When HfTiF6 (#225) is calculated with DFT (r2SCAN), the volume is 17.3 Å³/atom.
We ran DFT (r2SCAN) on barium monoferrite (BaFe2S4) (#87) and found that its volume is 23.0 Å³/atom.
When Mn4FeCl10 (Pnnm) is calculated with DFT (r2SCAN), the volume is 21.8 Å³/atom.
When CrVMoO6 (P42nm) is calculated with DFT (r2SCAN), the volume is 10.3 Å³/atom.
When TaTcTe4 (#59) is calculated with r2SCAN+rVV10, the volume is 26.1 Å³/atom.
When MgBe2P2 (#164) is calculated with LAK, the volume is 14.3 Å³/atom.
When Cs4Fe3RuO8 (#81) is calculated with DFT (r2SCAN), the volume is 18.9 Å³/atom.
We ran r2SCAN+rVV10 on TlBe2F5 (#157) and found that its volume is 12.9 Å³/atom. When TlBe2F5 (P2/c) is measured, the volume is 14.79 Å³/atom (diffraction).
We ran HSE06+D3 on Pb2GaO3Cl (R32) and found that its volume is 21.1 Å³/atom.
We ran DFT (r2SCAN) on KNi4Te2Se2 (#139) and found that its volume is 20.7 Å³/atom.
We ran DFT (r2SCAN) on Sr2ZrReO6 (#14) and found that its volume is 13.2 Å³/atom.
We ran DFT (r2SCAN) on Ca2SbAs (P212121) and found that its volume is 29.6 Å³/atom.